tetragonal Sc11Ge10 (scandium germanide) (I4/mmm), chlorine in an interstitial position / r²SCAN / binding energy of one added Cl atom: 0.35 eV / volume that one added Cl atom takes up: 19.3 Å³ / change of the cell's net moment with one Cl atom added: 2.4 μB
orthorhombic intermetallic V3Mn4Al (Pmmm) / r²SCAN / density: 6.12 g/cm³ / energy above competing phases: 3 meV/atom / cohesive energy: 4.10 eV/atom / states at Fermi level: 0.35 per eV per atom
Zr4TaAl3 (I4/mcm), (101) surface / GGA-PBEsol / work function: 3.86 eV
hexagonal ScGaO3 (scandium gallium oxide) (P6_3cm) / r2SCAN+rVV10 / shear modulus: 93 GPa / Young's modulus: 241 GPa
orthorhombic Ca2CdSbP (Cmc2_1) / r²SCAN / shear modulus: 31 GPa / Young's modulus: 76 GPa
MgTa2O6 (P42/mnm) / r2SCAN+rVV10 / calculated band gap: 3.41 eV; vs experiment: band gap 4.28 eV (absorption edge in optical transmission)
monoclinic Li2AgF4 (lithium silver fluoride) (C2/c) / r²SCAN / volume: 10.9 Å³/atom
Ta7Nb (I4/mmm), (112) surface / r²SCAN / surface energy: 2.70 J/m2
(010) orthorhombic intermetallic Ca3Ir surface (Pnma) / r²SCAN / work function: 2.75 eV
Sc2Co3Si (P63/mmc) / r2SCAN+rVV10 / calculated band gap: 0.00 eV
(100) rock salt lanthanum bismuthide surface / RPBE / adsorption energy of H by RPBE: 0.69 eV
Ca3La4O9 (Cc) / r²SCAN / net moment: 0.00 μB/atom